* IrTeF (P3m1): r2SCAN+D3(BJ) elastic constant C13 38.23 GPa, elastic constant C33 50.91 GPa, elastic constant C44 22.90 GPa, Poisson's ratio (Hill average) 0.289
* Cs2NaScCl6 (P4/mmm), P4/mmm order with 67% unlike pairs: r²SCAN energy relative to the Fm-3m order 37.35 meV/atom
* V5RuFe4 (P4/mmm): PBEsol+DMFT largest lasting moment of a d shell in the paramagnet 0.844 μB, largest instantaneous moment of a d shell 1.885 μB, mass enhancement of the quasiparticles 1.839
* Cs2GaInI6 (P4/mmm): GGA-PBEsol density of states within about 0.2 eV of the Fermi level 0.224 states/eV per atom
* Pt2GeSi2 (P6_3/mmc): r2SCAN+SOC volume 16.4 Å³ per atom
* PbSi4O9 (C2): r2SCAN+rVV10 calculated smallest direct gap 3.914 eV
* VMo3Se7Te (P3m1): r2SCAN+D3(BJ) volume 21.0 Å³ per atom
* MgAgZn2Te4 (Ama2), on the lattice of MgAgZn2Se4: GGA-PBEsol elastic Debye temperature 188.2 K
* LaCoZn (P-62m): optB88-vdW density of states within about 0.2 eV of the Fermi level 0.697 states/eV per atom
* NbS2 (P6_3/mmc), -1% strain applied along the [11-20] axis: HSE06+D3(BJ) density of states within about 0.4 eV of the Fermi level 0.459 states/eV per atom, energy relative to the unstrained cell 1.035 meV/atom, uniaxial stress, positive in tension -2.009 GPa
* VFeCoGa (F-43m), -1.6% strain applied along the [001] axis: GGA-PBEsol net magnetic moment 0.24 μB per atom
* CoNi5 (C2/m), (001) in-plane biaxial strain of -1%: GGA-PBEsol lattice constant a 4.198 Å, lattice constant b 7.266 Å, lattice constant c 4.259 Å, density 9.545 g/cm³, mean distance to the nearest neighbour 2.416 Å, shortest distance from Ni to its first shell of neighbours 2.410 Å
* Sc3NiZn2 (P4/mmm): vdW-DF-cx volume 17.1 Å³ per atom
* Zr3Pd2Cu (Cmmm): vdW-DF3-opt2 density of states within about 0.2 eV of the Fermi level 1.089 states/eV per atom
* TiWNi2Si2 (P21/m): r²SCAN volume 12.7 Å³ per atom
* TiNb2AlC2 (P6_3/mmc): GGA-PBEsol bulk modulus 202 GPa
* Zr6PdSe2 (P-62m), pressure: 10 GPa: r²SCAN change in volume -6.621 %
* AuNa2AsS4 (Pmn2_1), cell parameters taken from AgNa2AsS4: r²SCAN mean distance to the nearest neighbour 2.368 Å, mean distance from the Au site to its 4 nearest neighbours 2.850 Å
* SnPt2SeS2 (C2/m): GGA-PBEsol volume 20.0 Å³ per atom
* InS (P6_3/mmc): HSE06+D3 calculated band gap 1.82 eV [observed: InS (Pnnm): band gap = 1.9 eV (single crystal, 300 K, optical measurements)]
* CaNiSi2 (Cmmm): GGA-PBEsol formation energy -0.62 eV per atom
* CuY2PSe2 (I-4m2): HSE calculated band gap 1.56 eV
* Mn2Fe3Co5 (P4/mmm), at 12 GPa: GGA-PBEsol lattice constant a 2.391 Å, lattice constant c 17.05 Å, density 9.746 g/cm³, mean distance to the nearest neighbour 2.385 Å, shortest distance from Co to its first shell of neighbours 2.377 Å, longest distance from Co to its first shell of neighbours 2.426 Å
* IrAlCl6 (C2/m): rev-vdW-DF2 volume 22.2 Å³ per atom
* FePt3 (P4/mmm): GGA-PBEsol calculated band gap 0.00 eV
* Fr4CaP2 (R-3m): GGA-PBEsol lowest optical phonon at the zone centre (negative if imaginary) 21.84 cm⁻¹
* Si2C3 (Imma): r2SCAN+D3(BJ) volume 11.0 Å³ per atom
* Co3Ni4 (R3): PET-OMat-S (machine-learned potential) shear modulus (Hill average) 98.23 GPa, Young's modulus (Hill average) 248.9 GPa, elastic constant C11 339.7 GPa, elastic constant C12 112.9 GPa, elastic constant C13 81.94 GPa, elastic constant C33 368.3 GPa
* LuGaO3 (P6_3/mmc): r²SCAN formation energy -3.00 eV per atom
* NbAu (P4/mmm): RPA@r2SCAN formation energy -0.10 eV per atom
* HgSiSe (P3m1), at 1 GPa: r²SCAN volume 22.7 Å³ per atom
* K6Na6BiP3 (Cm): PET-MAD-S 1.6 (machine-learned potential) formation energy -0.43 eV per atom